Computed values

R8 Si [R-3] / vdW-DF-C09 / bulk modulus 82 GPa [experimental value: bulk modulus 108 GPa (Si-XII (r8), pressure derivative fixed at 5, compression)]
orthorhombic SnSi3C2Ge2 [Cmm2, orthorhombic], pressure: 2.5 GPa / PW91 / calculated band gap 0.00 eV
rhombohedral LuInScAlO6 [R3, rhombohedral] / MACE-MPA-0 (machine-learned potential) / formation energy -3.04 eV/atom
trigonal Y2PTe2O [P-3m1, trigonal] / PBE / density 6.163 g/cm³ / mean distance to the nearest neighbour 2.664 Å / lattice constant a 3.722 Å / lattice constant c 10.78 Å / mean distance from the O site to its 6 nearest neighbours 2.486 Å
cubic Sn3SiC4 [P-43m, cubic], (001) in-plane biaxial strain of -1.2% / optB86b-vdW / energy relative to the unstrained cell 3.398 meV/atom / mean in-plane stress, positive in tension -3.104 GPa
orthorhombic SnWO5 [Pmn21, orthorhombic], -3.6% [001] uniaxial strain, lateral dimensions fixed / PBE / electron effective mass 0.73 m_e
tetragonal NbO2 [I41/amd, tetragonal], pressure: 3 GPa / PBE / volume 11.8 Å³/atom [experimental value: NbO2 (I41/a) at ambient pressure: volume 11.71 Å³/atom (diffraction)]
ScRe2SiC [Cmcm], on the lattice of YRe2SiC / PBEsol / density of states within about 0.2 eV of the Fermi level 0.476 states/eV per atom
rhombohedral Bi2Te2S [R-3m, rhombohedral], (0001) in-plane biaxial strain of +2.4% / PET-OMAD-S+D3(BJ) (machine-learned potential) (remark: without LO-TO splitting) / highest zone-center phonon 195 cm-1
Hf2SSe3, two-dimensional (2D) nanosheet / r²SCAN / electron affinity 4.96 eV
trigonal NbWS4 [P-3m1, trigonal], (0001) in-plane biaxial strain of -0.75% / GFN1-xTB (tight binding) / density of states within about 0.4 eV of the Fermi level 0.497 states/eV per atom
Mn6PbGe [P-6m2] / SevenNet-0 (machine-learned potential) (remark: without LO-TO splitting) / highest zone-center phonon 260 cm-1
trigonal In3GaSe2S2 [P3m1, trigonal], -3% (0001) biaxial strain, out-of-plane dimension fixed / PBE+D3(BJ) / electron effective mass 0.13 m_e
MgCdZnO3 [P3m1], -0.5% biaxial strain in the (0001) plane / PBEsol (remark: doubtful: the gap is so narrow that the bands may be crossed or inverted) / calculated band gap 0.07 eV
trigonal InScO3 [P3m1, trigonal] / PBE / calculated smallest direct gap 2.003 eV
rhombohedral CaCdC2O6 [R-3, rhombohedral] / PBEsol / formation energy -1.89 eV/atom
orthorhombic Bi2MoO6 [Cmce, orthorhombic], pressure: 12 GPa / PBEsol / longest distance from Mo to its first shell of neighbours 1.897 Å / change in volume -9.200 %
VW3Si8 [Immm] / r²SCAN / formation energy -0.33 eV/atom
cubic Mg3ZnO4 [Pm-3m, cubic] / LDA / bulk modulus 167 GPa
monoclinic Sc2Ti2O7 [C2/m, monoclinic] / GW (G0W0 from PBE) / calculated band gap 5.72 eV
tetragonal Ba3Ti2SnO9 [P4/mmm, tetragonal] / PBE / electron effective mass 0.67 m_e
HfZr2TiO8 [I-42m] / r²SCAN / volume 11.0 Å³/atom
tetragonal PtNi3Al4 [P4/mmm, tetragonal], (100) in-plane biaxial strain of +1% / PBE / volume 12.9 Å³/atom
orthorhombic Ga2AlAs3 [Imm2, orthorhombic], uniaxial strain ∥ [010]: -0.8% / PBE / electron effective mass 0.05 m_e
ZrSnTe4, two-dimensional (2D) nanosheet, in-plane strain: +2%, biaxial / r²SCAN / work function 5.61 eV
monoclinic HfZrCN [P2/m, monoclinic], ordering with P2/m symmetry, 67% of pairs unlike / PW91 (remark: doubtful: it includes the strain energy of another functional's geometry) / energy relative to the P2/m order with 25% unlike pairs 3.972 meV/atom
orthorhombic SiSe2 [Ibam, orthorhombic], in the unit cell of SiS2 / PBE+D3(BJ) (remark: without LO-TO splitting) / highest zone-center phonon 512 cm-1 [experimental value: unstrained SiSe2 (bulk chain structure of edge-sharing tetrahedra, Ibam): highest zone-centre phonon 515 cm⁻¹ (Raman)]
cubic CuIn [Pm-3m, cubic] / PBEsol / formation energy 0.12 eV/atom
orthorhombic HfNbTi2O8 [Cmm2, orthorhombic], uniaxial strain ∥ [100]: +1% / MACE-MPA-0 (machine-learned potential) / energy relative to the unstrained cell 1.050 meV/atom / uniaxial stress, positive in tension 2.872 GPa
trigonal In4Te2SeS [P3m1, trigonal], uniaxial strain ∥ [11-20]: +0.5% / PBE+D3(BJ) / mean transverse strain -0.152 %
hexagonal PtAu [P-6m2, hexagonal], (0001) in-plane biaxial strain of +2.25% / PBEsol / volume 16.3 Å³/atom
monoclinic SbB2N3 [Cm, monoclinic] / PBE (remark: doubtful) / hole mass (harmonic mean over directions) 1.356 m_e